Computed values

r²SCAN gives AlSc4N5 [R-3m] (+1% biaxial strain in the (0001) plane) a unit-cell parameter a of 3.156 angstrom, a unit cell dimension c of 37.99 angstrom, a crystallographic density Dx of 4.207 g/cc, an average distance from each atom to its closest neighbor of 2.210 angstrom, a minimum distance from Al to its nearest neighbors of 2.141 angstrom and a first-shell Al bond distance (max.) of 2.141 angstrom.
r²SCAN predicts that a sheet of In6Se5S (+1% uniaxial strain along a shortest lattice vector) has a unit-cell parameter a of 4.052 angstrom, a cell length b of 20.76 angstrom, an average distance from each atom to its closest neighbor of 2.621 angstrom, a thickness t measured between outermost atomic centres of 5.357 angstrom, a minimum distance from In to its nearest neighbors of 2.537 angstrom and a first-shell In bond distance (max.) of 2.799 angstrom.
GGA-PBE gives Rb2ScAgBr6 [Fm-3m, #225] ((111) biaxial strain, ε = +3%) a unit-cell parameter a of 11.17 angstrom, a crystallographic density Dx of 3.839 g/cc, an average distance from each atom to its closest neighbor of 2.929 angstrom, a minimum distance from Sc to its nearest neighbors of 2.678 angstrom, a first-shell Sc bond distance (max.) of 2.678 angstrom and an ε⊥ (normal to the (111) plane) of -3.085 %.
PBE+U predicts that RbGdZnF6 [P21/m, #11] has a unit-cell parameter a of 6.851 angstrom, a cell length b of 6.212 angstrom, a unit cell dimension c of 7.533 angstrom and a β (conventional cell) of 112.7 deg.
GGA-PBE gives Ga2AsSb [Pmm2, #25] a unit-cell parameter a of 4.241 angstrom, a cell length b of 12.76 angstrom, a unit cell dimension c of 5.961 angstrom, a crystallographic density Dx of 5.189 g/cc, an average distance from each atom to its closest neighbor of 2.556 angstrom and a minimum distance from Sb to its nearest neighbors of 2.643 angstrom.
PBE+U predicts that Cs3Ni2F7 [I4/mmm, #139] has a unit-cell parameter a of 4.254 angstrom and a unit cell dimension c of 23.31 angstrom.
GGA-PBEsol gives AuFeTe2 [Cm, #8] (+4.5% axial strain in the [100] direction) a unit-cell parameter a of 7.607 angstrom, a cell length b of 4.190 angstrom, a unit cell dimension c of 7.253 angstrom, a crystallographic density Dx of 7.794 g/cc, an average distance from each atom to its closest neighbor of 2.543 angstrom and a minimum distance from Fe to its nearest neighbors of 2.474 angstrom.
GGA-PBE predicts that chromium(III) nitride [P-6m2, #187] has a unit-cell parameter a of 2.681 angstrom, a unit cell dimension c of 2.596 angstrom, a crystallographic density Dx of 6.784 g/cc, an average distance from each atom to its closest neighbor of 2.020 angstrom, a minimum distance from Cr to its nearest neighbors of 2.020 angstrom and a first-shell Cr bond distance (max.) of 2.020 angstrom. Experimentally, CrN (fcc, Fm-3m) has a density of 6.14 g/cm³.
GGA-PBE gives CsCl-type TiCo a unit-cell parameter a of 2.981 angstrom and a closest interatomic contact involving cobalt of 2.582 angstrom. When it is measured, a = 2.994 Å (bcc, 298 K).
GGA-PBEsol gives Mg2ScTa [Pmm2, #25] ((001) biaxial strain, ε = +0.8%) a unit-cell parameter a of 2.925 angstrom, a cell length b of 5.317 angstrom, a unit cell dimension c of 5.213 angstrom, a crystallographic density Dx of 5.622 g/cc, an average distance from each atom to its closest neighbor of 2.918 angstrom and a minimum distance from Sc to its nearest neighbors of 2.925 angstrom.
PBE+U predicts that Rb6Fe2O5 [Cm, #8] has a unit-cell parameter a of 7.219 angstrom, a cell length b of 12.11 angstrom, a unit cell dimension c of 7.075 angstrom and a β (conventional cell) of 93.20 deg.
GGA-PBEsol predicts that Sn3Ge4Si3 [R3m, #160] has a unit-cell parameter a of 4.152 angstrom, a unit cell dimension c of 50.84 angstrom, a crystallographic density Dx of 4.797 g/cc, an average distance from each atom to its closest neighbor of 2.500 angstrom, a minimum distance from Si to its nearest neighbors of 2.383 angstrom and a first-shell Si bond distance (max.) of 2.594 angstrom.
r²SCAN gives Sr2TiSnO6 [P4/mmm] (at 8 GPa) a unit-cell parameter a of 5.562 angstrom, a unit cell dimension c of 3.947 angstrom, a crystallographic density Dx of 5.954 g/cc, an average distance from each atom to its closest neighbor of 2.108 angstrom, a minimum distance from Sn to its nearest neighbors of 1.973 angstrom and a first-shell Sn bond distance (max.) of 2.013 angstrom.
GGA-PBEsol predicts that Pb2SeTe [C2/m, #12] (ordered variant in C2/m) has a unit-cell parameter a of 23.05 angstrom, a cell length b of 4.438 angstrom, a unit cell dimension c of 7.672 angstrom, a crystallographic density Dx of 8.356 g/cc, an average distance from each atom to its closest neighbor of 3.107 angstrom and a β (conventional cell) of 109.3 deg.
GGA-PBE gives Gd2EuO3 [Imm2, #44] (+4.5% axial strain in the [100] direction) a unit-cell parameter a of 4.003 angstrom, a cell length b of 11.43 angstrom, a unit cell dimension c of 5.295 angstrom, a crystallographic density Dx of 7.049 g/cc, an average distance from each atom to its closest neighbor of 2.311 angstrom and a minimum distance from Gd to its nearest neighbors of 2.272 angstrom.
GGA-PBEsol predicts that Hf3ZrO8 [I-42m] has a unit-cell parameter a of 5.036 angstrom, a unit cell dimension c of 10.29 angstrom, a crystallographic density Dx of 9.610 g/cc and an average distance from each atom to its closest neighbor of 2.059 angstrom.
GGA-PBEsol predicts that V2SnGe [Pmmm, #47] has a unit-cell parameter a of 3.421 angstrom, a cell length b of 3.994 angstrom, a unit cell dimension c of 4.603 angstrom, a crystallographic density Dx of 7.743 g/cc, an average distance from each atom to its closest neighbor of 2.629 angstrom and a minimum distance from V to its nearest neighbors of 2.629 angstrom.
GGA-PBE gives Sc2In3GaN6 [P4mm, #99] (-2.4% axial strain in the [001] direction) a unit-cell parameter a of 3.276 angstrom, a unit cell dimension c of 13.43 angstrom, a crystallographic density Dx of 6.780 g/cc, an average distance from each atom to its closest neighbor of 2.183 angstrom, a minimum distance from Sc to its nearest neighbors of 2.079 angstrom and a first-shell Sc bond distance (max.) of 2.316 angstrom.
GGA-PBEsol gives Ru2PtNiGe4 [Pm] (+2% uniaxial strain along [100]) a unit-cell parameter a of 5.847 angstrom, a cell length b of 3.169 angstrom, a unit cell dimension c of 12.66 angstrom, a crystallographic density Dx of 10.57 g/cc, an average distance from each atom to its closest neighbor of 2.436 angstrom and a minimum distance from Pt to its nearest neighbors of 2.477 angstrom.
GGA-PBEsol predicts that Mn2FeCo [Immm] (+2.4% biaxial strain in the (001) plane) has a unit-cell parameter a of 2.790 angstrom, a cell length b of 4.043 angstrom, a unit cell dimension c of 7.844 angstrom, a crystallographic density Dx of 8.432 g/cc, an average distance from each atom to its closest neighbor of 2.403 angstrom and a minimum distance from Fe to its nearest neighbors of 2.400 angstrom.
GGA-PBEsol gives TaWN2 [P3m1, #156] a unit-cell parameter a of 3.029 angstrom, a unit cell dimension c of 6.169 angstrom, a crystallographic density Dx of 13.31 g/cc and an average distance from each atom to its closest neighbor of 1.965 angstrom.
r2SCAN+D3(BJ) predicts that In2Ga2SSe3 [P3m1, #156] (at 0.5 gigapascals) has a unit-cell parameter a of 3.827 angstrom, a unit cell dimension c of 16.21 angstrom, a crystallographic density Dx of 5.151 g/cc, an average distance from each atom to its closest neighbor of 2.514 angstrom, a minimum distance from Se to its nearest neighbors of 2.475 angstrom and a first-shell Se bond distance (max.) of 2.600 angstrom.
GGA-PBE gives K2PtC2 [P-3m1, #164] a unit-cell parameter a of 5.216 angstrom, a unit cell dimension c of 5.221 angstrom, a crystallographic density Dx of 4.013 g/cc and an average distance from each atom to its closest neighbor of 2.129 angstrom. In experiments on K2PtC2 (P-3m1), a = 5.094, c = 5.227 Å (4 K, neutron powder diffraction).
GGA-PBE predicts that lead(II) zirconate [Amm2, #38] has a unit-cell parameter a of 4.165 angstrom, a cell length b of 5.926 angstrom, a unit cell dimension c of 6.080 angstrom, a crystallographic density Dx of 7.666 g/cc and an average distance from each atom to its closest neighbor of 2.113 angstrom. Experimentally, it has a = 4.134, b = 5.89, c = 5.897 Å (diffraction, on the paper's own axes). Experimentally, PbZrO3 (Pbam) has a density of 8.3 g/cm³.